DFT results

crystal & space group & system & theory & remark & result & measured \\
\hline
Y$_3$CTe & Cmcm & - & PBEsol & - & density of states N(E) averaged over approximately E$_F$ ± 0.2 eV 0.815 states/eV per atom; G$_H$ 53.45 GPa; Young's modulus (Voigt–Reuss–Hill average) 131.2 GPa; polycrystalline Poisson's ratio ν (Hill average) 0.227; polycrystalline longitudinal elastic wave velocity v$_l$ 5.032 km/s; transverse acoustic velocity v$_T$ in polycrystalline form 2.991 km/s & - \\
BAs & - & (110)-oriented film, about 12 Å thick, with Sb for the outermost As & r²SCAN+D3(BJ) & - & density of states N(E) averaged over approximately E$_F$ ± 0.2 eV 0.033 states/eV per atom & - \\
ZrTiAs & I4/mmm & (100) surface, 7.5 Å film & r2SCAN & - & density of states N(E) averaged over approximately E$_F$ ± 0.2 eV 0.975 states/eV per atom & - \\
(110) Co$_4$ZnGa$_3$ surface & P4/mmm & 4.0 Å film & HISS & - & density of states N(E) averaged over approximately E$_F$ ± 0.2 eV 0.202 states/eV per atom; spin polarisation in the vicinity of the Fermi level 16.94 %; maximum site-projected spin moment 1.863 Bohr magnetons & - \\
NdNi2Sb2 & P4/nmm & - & HSEsol & - & density of states N(E) averaged over approximately E$_F$ ± 0.2 eV 1.054 states/eV per atom; spin polarisation in the vicinity of the Fermi level 59.98 %; maximum site-projected spin moment 3.431 Bohr magnetons & - \\
(001) W$_2$Mo surface & I4/mmm & 9.4 Å film & HSE03 & - & density of states N(E) averaged over approximately E$_F$ ± 0.2 eV 0.916 states/eV per atom & - \\
(010) Sc$_5$ZrP$_6$ surface & C2/m & 11.1 Å film & r2SCAN & - & density of states N(E) averaged over approximately E$_F$ ± 0.2 eV 0.229 states/eV per atom & - \\
(001) RhAg$_8$ surface & I4/mmm & 4.1 Å film & vdW-DF-C09 & doubtful & density of states N(E) averaged over approximately E$_F$ ± 0.2 eV 0.545 states/eV per atom & - \\
(10-10) MnNiSn surface & P6$_3$/mmc & 11.2 Å film & PBEsol & - & density of states N(E) averaged over approximately E$_F$ ± 0.2 eV 0.756 states/eV per atom; spin polarisation in the vicinity of the Fermi level -35.90 %; maximum site-projected spin moment 3.451 Bohr magnetons & - \\
Ti$_3$Nb$_2$Ru$_5$ & P2/m & - & PBEsol & - & density of states N(E) averaged over approximately E$_F$ ± 0.2 eV 0.678 states/eV per atom; G$_H$ 86.54 GPa; Young's modulus (Voigt–Reuss–Hill average) 232.1 GPa; polycrystalline Poisson's ratio ν (Hill average) 0.341; polycrystalline longitudinal elastic wave velocity v$_l$ 6.153 km/s; transverse acoustic velocity v$_T$ in polycrystalline form 3.025 km/s & - \\
(10-10) In$_3$PAs$_2$ surface & P-3m1 & 6.8 Å film & MS-B86bl & doubtful & density of states N(E) averaged over approximately E$_F$ ± 0.2 eV 0.309 states/eV per atom & - \\
(11-20) Rh$_3$NiAl$_6$ surface & P3m1 & 4.1 Å film & WC & - & density of states N(E) averaged over approximately E$_F$ ± 0.2 eV 0.720 states/eV per atom & - \\
V$_4$MoMn$_5$ & P4/mmm & - & PBEsol & - & density of states N(E) averaged over approximately E$_F$ ± 0.2 eV 0.513 states/eV per atom & - \\
UCu2P2 & P-3m1 & - & PBEsol+D3(BJ)-ATM & - & density of states N(E) averaged over approximately E$_F$ ± 0.2 eV 0.861 states/eV per atom; spin polarisation in the vicinity of the Fermi level 99.05 %; maximum site-projected spin moment 1.716 Bohr magnetons & ordered moment 2 μB (for U) \\
Ta2Ge & I4/mcm & - & r²SCAN+D3(BJ) & - & density of states N(E) averaged over approximately E$_F$ ± 0.2 eV 0.555 states/eV per atom & - \\
Ti$_2$W$_3$ & - & (0001)-oriented film, about 9 Å thick ({111} on the underlying cubic axes), with Al for the outermost Ti & PBEsol & - & density of states N(E) averaged over approximately E$_F$ ± 0.2 eV 1.069 states/eV per atom & - \\
(100) Pd$_8$Au$_2$Te surface & C2/m & 20.6 Å film & MGGAC & - & density of states N(E) averaged over approximately E$_F$ ± 0.2 eV 0.660 states/eV per atom & - \\
(110) SrLa$_2$Ag surface & P4mm & 10.6 Å film & r²SCAN+D3(BJ)-ATM+SOC & - & density of states N(E) averaged over approximately E$_F$ ± 0.2 eV 1.081 states/eV per atom & - \\
NbMoN & P4/nmm & - & r2SCAN & - & density of states N(E) averaged over approximately E$_F$ ± 0.2 eV 0.294 states/eV per atom & - \\
(101) V$_5$Pt$_4$Ni surface & P4/mmm & 5.3 Å film & HSE06 & - & density of states N(E) averaged over approximately E$_F$ ± 0.2 eV 0.625 states/eV per atom & - \\
(110) Ru$_4$Ir$_5$ surface & I4/mmm & 11.4 Å film & HSE06 & - & density of states N(E) averaged over approximately E$_F$ ± 0.2 eV 0.861 states/eV per atom & - \\
(10-10) YZn$_2$Ga surface & P6$_3$/mmc & 3.7 Å film & PBEsol & - & density of states N(E) averaged over approximately E$_F$ ± 0.2 eV 0.969 states/eV per atom & - \\
(100) NdZnAsO surface & P4/nmm & 4.0 Å film & PBEsol+SOC & - & density of states N(E) averaged over approximately E$_F$ ± 0.2 eV 0.972 states/eV per atom; maximum site-projected spin moment 2.868 Bohr magnetons; magnitude of the largest atomic orbital magnetic moment 2.027 Bohr magnetons & - \\
Rh & - & (0001)-oriented film, about 13 Å thick & LDA & - & density of states N(E) averaged over approximately E$_F$ ± 0.2 eV 1.726 states/eV per atom & - \\